First-principles data

SnTiMg4O8 (P-1, triclinic), -0.5% biaxial strain in the (001) plane
functional: DFT (r2SCAN)
lattice constant a: 5.667 Å
lattice constant b: 5.974 Å
lattice constant c: 6.020 Å
density: 3.862 g/cm³
mean distance to the nearest neighbour: 1.952 Å
shortest distance from O to its first shell of neighbours: 1.939 Å

AlV4B5 (Amm2, orthorhombic), at 1.5 GPa
functional: DFT (r2SCAN)
lattice constant a: 2.950 Å
lattice constant b: 3.011 Å
lattice constant c: 21.25 Å
density: 5.013 g/cm³
mean distance to the nearest neighbour: 2.027 Å
shortest distance from V to its first shell of neighbours: 2.161 Å

Ga2B3N5 (Cm), +1.5% biaxial strain in the (010) plane
functional: hybrid DFT (HSE06)
lattice constant a: 9.293 Å
lattice constant b: 2.751 Å
lattice constant c: 7.028 Å
density: 5.049 g/cm³
mean distance to the nearest neighbour: 1.650 Å
shortest distance from N to its first shell of neighbours: 1.560 Å

L12 Sn3U
functional: DFT-PBEsol
remark: not the ground state
lattice constant a: 4.542 Å
density: 10.53 g/cm³
mean distance to the nearest neighbour: 3.212 Å
experiment: a = 4.626 Å (Cu3Au type, 298 K, X-ray diffraction), density 10 g/cm³ (X-ray diffraction)

In2Te (Cmcm, orthorhombic), at 4 GPa
functional: DFT (r2SCAN)
lattice constant a: 4.239 Å
lattice constant b: 12.84 Å
lattice constant c: 6.126 Å
density: 7.116 g/cm³
mean distance to the nearest neighbour: 3.007 Å
shortest distance from In to its first shell of neighbours: 3.003 Å
experiment: In2Te (phase not stated) at ambient pressure: density 6.47 g/cm³

CaAu2Sn7 (I4/mmm)
functional: DFT (r2SCAN)
lattice constant a: 4.702 Å
lattice constant c: 23.74 Å
density: 8.005 g/cm³
mean distance to the nearest neighbour: 2.998 Å
shortest distance from Sn to its first shell of neighbours: 2.896 Å
longest distance from Sn to its first shell of neighbours: 3.419 Å

In2SbAsS6Se2 (P1, triclinic)
functional: hybrid DFT (HSE06)
lattice constant a: 6.395 Å
lattice constant b: 6.504 Å
lattice constant c: 8.537 Å
density: 3.662 g/cm³
mean distance to the nearest neighbour: 2.318 Å

D022 vanadium trialuminide
functional: DFT (r2SCAN)
lattice constant a: 3.742 Å
lattice constant c: 8.236 Å
density: 3.798 g/cm³
mean distance to the nearest neighbour: 2.646 Å
shortest distance from Al to its first shell of neighbours: 2.646 Å
longest distance from Al to its first shell of neighbours: 2.782 Å
experiment: a = 3.777, c = 8.324 Å (powder X-ray diffraction)

Ta3Hf3Si4 (Amm2, orthorhombic), +2% uniaxial strain along [100]
functional: DFT (r2SCAN)
lattice constant a: 3.714 Å
lattice constant b: 9.546 Å
lattice constant c: 9.491 Å
density: 11.75 g/cm³
mean distance to the nearest neighbour: 2.551 Å
shortest distance from Ta to its first shell of neighbours: 2.627 Å

W2Mo5Co (Pmmm)
functional: DFT (r2SCAN)
lattice constant a: 3.159 Å
lattice constant b: 4.393 Å
lattice constant c: 8.764 Å
density: 12.37 g/cm³
mean distance to the nearest neighbour: 2.673 Å

ordered W0.5Mo0.5O3 (P4/mmm, tetragonal)
functional: DFT (r2SCAN)
lattice constant a: 3.801 Å
lattice constant c: 7.602 Å
density: 5.682 g/cm³
mean distance to the nearest neighbour: 1.899 Å

ordered ZrNbAl0.5Ga0.5 (P4/nmm, tetragonal)
functional: DFT (r2SCAN)
lattice constant a: 3.877 Å
lattice constant c: 15.31 Å
density: 6.712 g/cm³
mean distance to the nearest neighbour: 2.793 Å

GaSe2 (P1), +0.8% uniaxial strain along [100]
functional: hybrid DFT (HSE06)
lattice constant a: 3.919 Å
lattice constant b: 6.342 Å
lattice constant c: 7.219 Å
density: 4.685 g/cm³
mean distance to the nearest neighbour: 2.368 Å
shortest distance from Se to its first shell of neighbours: 2.325 Å

In2Lu6O (Fm-3m, cubic)
functional: DFT (r2SCAN)
lattice constant a: 9.411 Å
density: 10.32 g/cm³
mean distance to the nearest neighbour: 2.565 Å

InAlS2Se (Cmc21), +1.5% biaxial strain in the (010) plane
functional: HSE06+D3
lattice constant a: 3.896 Å
lattice constant b: 19.65 Å
lattice constant c: 6.277 Å
density: 3.938 g/cm³
mean distance to the nearest neighbour: 2.343 Å
shortest distance from Al to its first shell of neighbours: 2.227 Å

Ir5Ru4 (I4/mmm, tetragonal)
functional: DFT (r2SCAN)
lattice constant a: 8.097 Å
lattice constant c: 3.813 Å
density: 18.14 g/cm³
mean distance to the nearest neighbour: 2.662 Å

CrBaS2 (P4/nmm, tetragonal), +3% biaxial strain in the (001) plane
functional: DFT-PBEsol
lattice constant a: 4.670 Å
lattice constant c: 8.847 Å
density: 4.363 g/cm³
mean distance to the nearest neighbour: 2.543 Å
shortest distance from Cr to its first shell of neighbours: 2.342 Å
longest distance from Cr to its first shell of neighbours: 2.450 Å

Ge2SeTe, sheet, +3% uniaxial strain along a shortest lattice vector
functional: DFT-PBEsol
lattice constant a: 4.177 Å
lattice constant b: 4.123 Å
mean distance to the nearest neighbour: 2.598 Å
height between the outermost atoms: 2.835 Å
shortest distance from Te to its first shell of neighbours: 2.709 Å
longest distance from Te to its first shell of neighbours: 2.855 Å

K3Na2AuO2Te (P-4m2), +1% biaxial strain in the (001) plane
functional: hybrid DFT (HSE06)
lattice constant a: 5.186 Å
lattice constant c: 9.174 Å
density: 3.498 g/cm³
mean distance to the nearest neighbour: 2.492 Å
shortest distance from O to its first shell of neighbours: 1.994 Å
longest distance from O to its first shell of neighbours: 1.994 Å

Mg2ZnHgSe4 (Cm)
functional: hybrid DFT (HSE06)
lattice constant a: 13.97 Å
lattice constant b: 4.206 Å
lattice constant c: 7.256 Å
density: 4.990 g/cm³
mean distance to the nearest neighbour: 2.534 Å
β of the conventional cell: 100.1 °

Nb2PdSe6 (C2/m, monoclinic), -1.5% biaxial strain in the (100) plane
functional: r2SCAN+D3(BJ)
lattice constant a: 12.54 Å
lattice constant b: 3.330 Å
lattice constant c: 10.28 Å
density: 6.544 g/cm³
mean distance to the nearest neighbour: 2.522 Å
shortest distance from Se to its first shell of neighbours: 2.449 Å

Zr2SiC (P63/mmc, hexagonal)
functional: DFT (r2SCAN)
lattice constant a: 3.325 Å
lattice constant c: 13.56 Å
density: 5.694 g/cm³
mean distance to the nearest neighbour: 2.446 Å
shortest distance from C to its first shell of neighbours: 2.313 Å
longest distance from C to its first shell of neighbours: 2.313 Å

FeZr2Hf4As2 (Amm2, orthorhombic), -2% uniaxial strain along [010]
functional: DFT (r2SCAN)
lattice constant a: 3.528 Å
lattice constant b: 12.69 Å
lattice constant c: 7.533 Å
density: 10.86 g/cm³
mean distance to the nearest neighbour: 2.710 Å
shortest distance from Zr to its first shell of neighbours: 2.556 Å

C5H5ClIAs (P21/m, monoclinic), at 1 GPa
functional: r2SCAN+D3(BJ)
lattice constant a: 7.301 Å
lattice constant b: 6.287 Å
lattice constant c: 8.508 Å
density: 2.588 g/cm³
mean distance to the nearest neighbour: 1.300 Å
shortest distance from I to its first shell of neighbours: 1.639 Å